{"compound": "bcc SF6", "space_group": "Im-3m", "system": "external pressure of 2 GPa", "experiment": "SF6 (C2/m) at ambient pressure: volume 12.64 Å³/atom (diffraction)", "method": "DFT (LDA)", "remark": "doubtful: the pseudopotential, basis or grid may have caused an error", "cell volume per atom [A^3/atom]": 12}
{"compound": "Hf1 Mo1 S10 Ti3", "space_group": "P3m1", "method": "MS-B86bl", "density of states within about 0.4 eV of the Fermi energy [states/eV per atom]": 0.250}
{"compound": "Nb3Ir", "space_group": "Pm-3n", "system": "-1.2% biaxial strain in the (111) plane", "method": "MACE-MPA-0 (machine-learned potential)", "strain-induced change in total energy [meV atom⁻¹]": 4.698, "average in-plane stress (tensile positive) [GPa]": -3.604}
{"compound": "Ag2 Cu1 Fe1 O4", "space_group": "P2/m", "method": "DFT (PBEsol)", "net spin moment [Bohr magnetons per atom]": 0.1}
{"compound": "Sc8HfP6", "space_group": "R-3", "system": "at 1.5 GPa", "method": "DFT (LDA)", "density of states within about 0.4 eV of the Fermi energy [states/eV per atom]": 0.518}
{"compound": "Cd6 Mg1 S8 Zn1", "space_group": "P-42m", "system": "external pressure of 2 GPa", "method": "LC-ωPBE", "computed direct band gap [eV]": 7.586}
{"compound": "Cu1 S4 W1", "space_group": "P2/c", "system": "external pressure of 2 GPa", "method": "DFT (r2SCAN)", "maximum distance from Cu to its first-shell neighbors [Å]": 2.532, "volumetric strain [%]": -2.912}
{"compound": "L12 CoPt3", "system": "ε_[001] = -0.5%, uniaxial", "experiment": "unstrained CoPt3 (Pm-3m): ordered moment 1.64 μB (for Co, polarized neutron diffraction)", "method": "LDA+SOC", "density of states within about 0.2 eV of the Fermi energy [states/eV per atom]": 1.414, "largest atomic spin magnetic moment [Bohr magnetons]": 1.722, "maximum magnitude of the site-projected orbital moment [Bohr magnetons]": 0.055}
{"compound": "α-Zn3P2", "space_group": "P42/nmc", "system": "+2.4% uniaxial strain along [001]", "method": "PET-OMat-S+D3(BJ) (machine-learned potential)", "strain-induced change in total energy [meV atom⁻¹]": 2.318, "σ_uniaxial (tensile > 0) [GPa]": 1.744}
{"compound": "Cs4 Pd2 Se1 Te3", "space_group": "C2/m", "system": "Cm ordering, 0% unlike pairs", "method": "r2SCAN+rVV10", "cell volume per atom [A^3/atom]": 36}
{"compound": "C14H12F4At2N2", "space_group": "P2_1/c", "method": "rVV10", "remark": "without LO-TO splitting", "highest optical phonon frequency at Γ [1/cm]": 3064}
{"compound": "Cd4 Po2 S1 Se1", "space_group": "Aem2", "method": "HISS", "remark": "doubtful: it includes the strain energy of another functional's geometry", "ΔE relative to the I-4 configuration [meV atom⁻¹]": 1.506}